Simulation summary

GGA-PBEsol gives Sr$_{2}$HfZrO$_{6}$ (Amm2, no. 38) a theoretical density of 6.430 g cm⁻³, an avg. NN distance r$_{NN}$ of 2.158 angstrom, a lattice constant a of 8.222 angstrom, a lattice parameter b of 5.810 angstrom, a c lattice constant of 5.849 angstrom and a Zr-site bond length averaged over the 4 nearest neighbours of 2.050 angstrom.

GGA-PBEsol predicts that ordered Sn$_{0.75}$Ge$_{0.25}$ (C2/c, no. 15) (-3.6% isotropic strain within the (001) plane) has a distance from germanium to the furthest atom in its first coordination sphere of 3.013 angstrom and a (001) out-of-plane strain of 3.965 %.

DFT-LDA predicts that Si2Al3 (Immm) has a DOS near E$_{F}$ (about ±0.2 eV) of 0.413 states/eV per atom.

r²SCAN gives c-boron phosphide a calculated band-gap energy of 1.39 eV. In experiments on it, the band gap is 2.0 eV (298 K).

HSE06@PBE gives rock-salt rubidium bromide (Fm$\bar{3}$m, no. 225) (ε_[001] = -1%, uniaxial) a calculated band-gap energy of 5.46 eV. Experiment gives unstrained RbBr (Fm-3m) a band gap of 7.2 eV.

PET-OMat-S (machine-learned potential) predicts that Mg$_{2}$CrMoO$_{8}$ (Amm2, no. 38) (-2.25% [100] uniaxial strain, lateral dimensions fixed) has an energy difference ΔE with respect to the unstrained lattice of 1.860 meV/atom and a uniaxial normal stress (compression negative) of -2.054 GPa.

r²SCAN predicts that Sb (P63/mmc) has an atomic volume of 29.7 Å³/atom. As measured, it has a volume of 25.11 Å³/atom (diffraction).

GGA-PBEsol gives CoNiGeSi (P2$_{1}$, no. 4) (-3% isotropic strain within the (010) plane) a DOS near E$_{F}$ (about ±0.2 eV) of 0.459 states/eV per atom, an energy difference ΔE with respect to the unstrained lattice of 20.34 meV/atom and an average in-plane stress (σ$_{xx}$ + σ$_{yy}$)/2 (tensile > 0) of -9.265 GPa.

GGA-PBE gives Na4CdTl3 (P-4m2) (-3% biaxial strain in the (100) plane) a calculated band-gap energy of 0.00 eV.

GGA-PBE predicts that BaSnHf2O6 (Amm2) (+1% uniaxial strain along [100]) has a distance from barium to the furthest atom in its first coordination sphere of 3.082 angstrom and a mean transverse normal strain of -0.226 %.

GGA-PBE gives ordered SnS$_{0.5}$Se$_{0.5}$ (R$\bar{3}$m, no. 166) (-1% isotropic strain within the (10$\bar{1}$0) plane) an atomic volume of 26.1 Å³/atom.

DFT-LDA gives Li$_{2}$AgIn (F$\bar{4}$3m, no. 216) a heat of formation of -0.36 eV/atom.

GGA-PBE gives SmV$_{10}$Mo$_{2}$ (Immm, no. 71) an atomic volume of 15.5 Å³/atom.

PET-OMAD-S (machine-learned potential) gives Hf$_{3}$CN (R3m, no. 160) an atomic volume of 14.1 Å³/atom.

PET-OMat-S (machine-learned potential) gives InGe (I-4m2) an atomic volume of 23.5 Å³/atom.

GGA-PBEsol gives AlInN2 (Pm) an Al-site bond length averaged over the 6 nearest neighbours of 2.112 angstrom.